compound; symmetry; system; theory; calculated band gap [eV]; experiment
trigonal Sn₃GeSe₈; P3̄m1; -; HSE06+D3(BJ); 0.94; -
rutile TaO2; P42/mnm; -2.4% biaxial strain in the (110) plane; GGA-PBEsol; 0.00; TaO2 (P42/mnm): band gap 0.3 eV (film, spectroscopic ellipsometry)
rhombohedral Zr₂Ta₃Cr; R3̄m; -; DFT-LDA; 0.00; -
CaC2; I4/mmm; at 6 GPa; HSE; 2.05; -